First-principles data

Q: What does r2SCAN meta-GGA give for Ba3 Ga1 O5 (211) (space group I4/mcm, #140) (remark: perhaps lowered by a distortion)?
A: The surface energy is 0.58 J/m2.

As measured, Ca3Al2O6 (β, Pa-3) has a density of 3.04 g/cm³.
Task: estimate the r2SCAN meta-GGA result for Ca3Al2O6 (space group C2/m).
Answer: mass density 2.69 g cm⁻³, decomposition energy ΔEd (compound minus competing phases) 225 meV per atom and E_coh per atom 5.84 eV/atom

Task: estimate the r2SCAN meta-GGA result for Al3 Fe4 (001) (space group I4/mmm, #139).
Answer: surface energy 1.33 J/m2

Q: What does r²SCAN+rVV10 give for Bi2 Sc3 Te1 (space group C2/m, #12)?
A: The calculated Eg is 0.00 eV.

Task: estimate the r2SCAN meta-GGA result for Sc5 Te4 (space group I4/m, #87) (remark: the magnetic order is undecided).
Answer: total magnetic moment per atom 0.47 μB/atom

Task: estimate the r2SCAN meta-GGA result for As2 Ba1 Pt2 (space group I4/mmm, #139).
Answer: bulk elastic modulus 101 GPa

Q: What does AFQMC on cohesion (against r²SCAN+rVV10) give for chalcopyrite MgSnAs2?
A: The auxiliary-field quantum Monte Carlo correction to the cohesive energy is -0.12 eV/atom.

Q: What does r2SCAN meta-GGA give for F5 O1 Sn2 (space group C2/m, #12)?
A: The shear elastic modulus is 26 GPa and the E-modulus is 68 GPa.

Q: What does DFT (PBEsol) give for Ir4 Mn1 (space group I4/m, #87)?
A: The formation enthalpy is -0.10 eV/atom.

Q: What does HSEsol give for Al1 As1 S1 Zn1 (space group R3m, #160)?
A: The total magnetic moment per atom is 0.00 μB/atom.

Q: What does r2SCAN meta-GGA give for La2Ni4AlSi3 (space group P4mm)?
A: The average volume per atom is 16.7 Å³ per atom.

Task: estimate the derived from VASP (r²SCAN) and from the RPA on formation and cohesion (on r²SCAN's orbitals) result for B2 Ru2 Y1 (space group Fddd, #70).
Answer: abs(ΔEf(RPA) − ΔEf(DFT)) 0.09 eV/atom

Task: estimate the r2SCAN meta-GGA result for TaMo (space group Pm-3m).
Answer: average volume per atom 16.6 Å³ per atom

Experimentally, CaTiO3 (Pnma) has a formation enthalpy of -1660.6 kJ/mol (298 K).
Q: What does HSE06 hybrid DFT give for orthorhombic CaTiO3?
A: The formation enthalpy is -3.27 eV/atom.

Task: estimate the HSE06 hybrid DFT result for chalcopyrite AgAlTe2.
Answer: K_HSE06 45.4 GPa, shear modulus (HSE06) 18 GPa and Young's modulus E from the HSE06 hybrid functional 48 GPa

Task: estimate the r2SCAN meta-GGA result for Au1 Cs3 Sn4 (space group Pmmn, #59).
Answer: formation enthalpy -0.43 eV/atom

Task: estimate the r²SCAN disordered spins result for MgNi2O3 (space group Immm) (transition: Néel).
Answer: T_N^MFA (disordered-spin method) 498 K

Task: estimate the r²SCAN+U result for VSbO5 (space group C2/c).
Answer: formation enthalpy -1.94 eV/atom

Q: What does r2SCAN meta-GGA give for Al1 Mn1 Ta1 (space group Imma, #74)?
A: The max. atomic moment is 2.92 Bohr magnetons, the magnetization is 0.00 T, the abs(P(EF)) is 0.00 % and the magnetic energy difference ΔE = E_other − EFM (lowest-energy other order) is -139 meV per magnetic atom.

Q: What does r2SCAN meta-GGA give for Ruddlesden-Popper Ba2ZrO4?
A: The total magnetic moment per atom is 0.00 μB/atom.

Task: estimate the r2SCAN meta-GGA result for As2 Pd2 Sr1 (103) (space group I4/mmm, #139).
Answer: work function 3.76 eV

Q: What does r²SCAN+rVV10 give for Cu2 Ga2 S3 Te1 (space group C2, #5)?
A: The shear elastic modulus is 35 GPa and the E-modulus is 92 GPa.

Task: estimate the derived from the RPA on the spins' coupling (on r²SCAN+U's orbitals) result for Mn2GeI6 (space group P-31m) (remark: too small to rank the orders).
Answer: RPA stabilisation of the most favourable antiparallel state with respect to the ferromagnet 0.8 meV per magnetic atom

Task: estimate the r2SCAN meta-GGA result for Fe7 Ni3 (space group C2/m, #12) (no spin).
Answer: average volume per atom 10.1 Å³ per atom

In the lab, Ca2NiOsO6 (P21/c) shows a saturation moment per atom of 0.048 μB (powder, 5 K, SQUID hysteresis loop to 5 T).
Task: estimate the r²SCANh result for Ca2NiOsO6 (space group P21/c).
Answer: total magnetic moment per atom 0.00 μB/atom

Task: estimate the G₀W₀@r²SCAN result for As4 Be1 Cd1 Ge2 (space group I-4, #82) (start: r²SCAN).
Answer: smallest direct quasiparticle gap from G0W0 on top of r2SCAN 1.17 eV and difference between the direct and fundamental band gaps (G0W0 from r2SCAN) 0.05 eV

Q: What does r2SCAN meta-GGA give for Bi2 O21 S6 (space group P-1, #2)?
A: The mass density is 4.01 g cm⁻³, the decomposition energy ΔEd (compound minus competing phases) is -37 meV per atom and the E_coh per atom is 4.19 eV/atom.

Experimentally, the (110) surface of AlSb (F-43m) has an ionisation energy of 5.22 eV (single crystal, (110) face, 2e+17 carriers per cm³, 300 K, p-type, photoemission threshold).
Task: estimate the r²SCAN+rVV10 result for zinc-blende AlSb (110).
Answer: ionization potential (IP) 5.09 eV

Task: estimate the r2SCAN meta-GGA result for the (102) surface of BaAu (space group Pnma).
Answer: work function 2.41 eV

Task: estimate the r2SCAN meta-GGA result for the (201) surface of TcNi (space group P4/mmm).
Answer: surface energy 2.68 J/m2

Task: estimate the r²SCAN+U result for olivine MnFeSiO4.
Answer: calculated minimum vertical gap between the valence and conduction bands 2.54 eV

Task: estimate the r2SCAN meta-GGA result for the (110) surface of HfNi4As2 (space group P42/mnm) (no spin).
Answer: surface energy 1.54 J/m2